Computed values

AsGa2InP2 (space group I-4m2), +3.6% biaxial strain in the (001) plane by GFN1-xTB (tight binding) -> energy relative to the unstrained structure 16.01 meV atom⁻¹, mean in-plane stress (negative in compression) 2.896 GPa
In4AlP4As (space group Imm2) by hybrid DFT (HSE06) -> longest Al bond length in the first coordination shell 2.473 Å
L10 PtZn (space group P4/mmm) by DFT (PBEsol) -> ΔHf -0.57 eV atom⁻¹
Bi2BrLaO4 (space group P4/mmm), +0.8% uniaxial strain along [100] by r²SCAN+D3(BJ)-ATM (remark: without LO-TO splitting) -> ω_max(Γ) 513 1/cm
CuRu (space group Pmma) by AM05 (remark: doubtful: it includes the strain energy of another functional's geometry) -> ΔHf 0.30 eV atom⁻¹
D022 Pd3Ta, +1.5% biaxial strain in the (001) plane by revTPSS -> DOS within ~0.2 eV of EF 0.366 states/eV per atom, average electron speed at the Fermi level 5.234 10⁵ m/s, energy relative to the unstrained structure 6.910 meV atom⁻¹, mean in-plane stress (negative in compression) 4.762 GPa
BeSe6Zn5 (space group P3m1) by DFT (r2SCAN) -> electron effective mass m* 0.15 mₑ
Mo7Ti (space group P4/mmm) by DFT (r2SCAN) -> crystal density 9.573 g/cm³, average distance from each atom to its closest neighbor 2.724 Å, lattice parameter a 4.450 Å, unit-cell parameter c 6.303 Å, average of the 8 shortest interatomic distances from the Ti site 2.732 Å
Ba2HN2 (space group C2/c), +1% biaxial strain in the (001) plane by hybrid DFT (HSE06) -> mean atomic volume 21.1 Å^3/atom
Ag2CaS2 (space group P-3m1) by SCAN -> calculated bandgap 1.19 eV
BPdTi (space group P-3m1) by MACE-MPA-0 (machine-learned potential) -> ΔHf -0.68 eV atom⁻¹
AlO6PbSnTi (space group Pm) by DFT-LDA -> calculated bandgap 0.00 eV
MgP2Rb4 (space group R-3m) by hybrid DFT (HSE06) -> electron effective mass m* 0.25 mₑ
LiRbNa2S2 (space group P4mm) by WC -> mean atomic volume 24.7 Å^3/atom
CuTaTi (space group P4/nmm) by PET-OMat-S (machine-learned potential) -> mean atomic volume 15.7 Å^3/atom
S2Se5TeZr4 (space group P1) by r²SCAN+D3(BJ) -> calculated bandgap 0.40 eV
InS (space group Pnnm), +1.6% biaxial strain in the (001) plane by PBEsol on HSE06 bands + spin-orbit coupling -> electron mobility (directional average, 300 K) 65.71 cm² V⁻¹ s⁻¹, μn (∥ strain plane, avg., 300 K) 65.16 cm² V⁻¹ s⁻¹, mobility of electrons along the normal to the strained plane at room temperature 66.80 cm² V⁻¹ s⁻¹, hole mobility at room temperature averaged over x, y and z 52.79 cm² V⁻¹ s⁻¹, hole mobility at room temperature averaged over directions in the strained plane 55.02 cm² V⁻¹ s⁻¹, component of the hole mobility tensor normal to the strained plane at room temperature 48.33 cm² V⁻¹ s⁻¹ [lab value: unstrained InS (Pnnm): electron mobility 50 cm²/(V s) (single crystal, 295 K, Hall mobility, Hall effect)]
2H beta-CCuNS by optPBE-vdW -> mean atomic volume 17.7 Å^3/atom [lab value: CCuNS (Pbca): volume 16.53 Å³/atom (diffraction)]
Al2AsGa3Sb4 (space group R3m), -1.6% uniaxial strain along [0001] by rev-vdW-DF2 -> DOS within ~0.2 eV of EF 0.048 states/eV per atom
AsBaBiCaO6 (space group R3), on the lattice of BaCaBiSbO6 by DFT (r2SCAN) -> calculated lowest direct band-gap energy E_dir 2.536 eV
Ge2SSe3 (space group Pm), on the lattice of Hf2SSe3 by HSE06+D3(BJ) -> calculated lowest direct band-gap energy E_dir 1.001 eV
InNi2Si2 (space group I4/mmm) by HISS -> DOS within ~0.2 eV of EF 0.317 states/eV per atom
Br3Cs2F6Rb (space group C2/m) by r²SCANh -> mean atomic volume 29.6 Å^3/atom
BaSr2Al3Sn3H3 (space group R3) by DFT (r2SCAN) -> electron effective mass m* 0.30 mₑ
AuCuSn (space group I4/mmm), +4.5% uniaxial strain along [110] by hybrid DFT (HSE06) -> mean atomic volume 18.6 Å^3/atom
AuLuSTe (space group R-3m) by rVV10 -> ΔHf -1.00 eV atom⁻¹
AlRh2W (space group P4/mmm) by PET-OMAD-S (machine-learned potential) -> minimum optical phonon frequency ω_min at the Γ point (imaginary modes negative) 131.1 1/cm
MoTa2W3 (space group P2/m) by PBEsol+DMFT -> calculated bandgap 0.00 eV
CrNbC2 (space group Pmm2) by optB86b-vdW -> calculated bandgap 0.00 eV
NbO12Y6 (space group R-3) by rMS-RPBEl (remark: doubtful: it includes the strain energy of another functional's geometry) -> ΔHf -3.22 eV atom⁻¹
BIn4Sb5 (space group Imm2), +1% biaxial strain in the (001) plane, other dimensions held by rMS-RPBEl -> DOS within ~0.2 eV of EF 0.044 states/eV per atom
PtS4Se2Sn2 (space group C2/m) by PET-OMat-S+D3(BJ) (machine-learned potential) -> incompressibility 43 GPa